Calculated properties

r²SCAN predicts that the (112) surface of PbZrO4 (I41/a) has a surface energy of 1.08 J m-2.

r2SCAN+rVV10 gives the (0001) surface of Sc3Te4 (R3m) a surface energy of 0.15 J m-2.

HSE06 predicts that minrecordite CaZn(CO₃)₂ has an atomic volume of 10.8 Å3/atom.

G0W0 with spin-orbit coupling predicts that NaTaN2 (I-42d) has a theoretical band-gap energy of 3.99 eV.

r2SCAN+U gives gamma-CoV2O6 (P-1) an atomic volume of 11.1 Å3/atom. Measurements on it find a volume of 11.04 Å³/atom (diffraction).

r²SCAN gives brownmillerite-type Sr₂MnGaO₅ a density ρ of 5.27 g cm⁻³, an energy above the lowest-energy combination of other phases of 2 meV per atom and a cohesive energy E_c of 5.25 eV per atom.

r²SCAN gives a (103) slab of Ba₂MgF₆ (I4/mmm, tetragonal) an IP of 8.01 eV.

r²SCAN gives the (010) surface of Sc3PS2 (Immm) a r2SCAN E_ads(NH₃, molecular) of -0.93 eV.

r²SCAN predicts that strontium nickel tungstate (I4/m, tetragonal) has a density ρ of 6.99 g cm⁻³ and an energy above the lowest-energy combination of other phases of -28 meV per atom. In experiments on Sr2NiWO6 (tetragonal double perovskite, I4/m), the density is 6.97 g/cm³ (powder, nanostructure, 292 K, X-ray density, nanocrystalline, 49 nm crystallites, XRD Rietveld refinement).

r²SCAN gives α-WB (I41/amd) a magnetization M of 0.00 Bohr magnetons per atom.

r²SCAN gives CaZn2Sb2 (P-3m1) a density ρ of 5.40 g cm⁻³, an energy above the lowest-energy combination of other phases of -43 meV per atom and a cohesive energy E_c of 2.59 eV per atom.

r2SCAN+rVV10 gives KWN₂ (I4̄2d, tetragonal) an atomic volume of 18.0 Å3/atom.

r²SCAN predicts that Ca₃PdP₂ (Pnma, orthorhombic) has a density ρ of 3.53 g cm⁻³, an energy above the lowest-energy combination of other phases of 11 meV per atom and a cohesive energy E_c of 4.06 eV per atom.

DD-RSH-CAM with spin-orbit coupling predicts that CuCd2GaTe4 (I-42m) has a theoretical band-gap energy of 1.58 eV.

r²SCAN predicts that UPt2Ga (Pnma) has a density ρ of 15.47 g cm⁻³, an energy above the lowest-energy combination of other phases of 23 meV per atom, a cohesive energy E_c of 5.78 eV per atom and a total density of states (TDOS) at E_F of 0.70 per eV per atom.

r²SCAN predicts that YPt₂Ge (Pnma, orthorhombic) has an E_f of -1.10 eV per atom.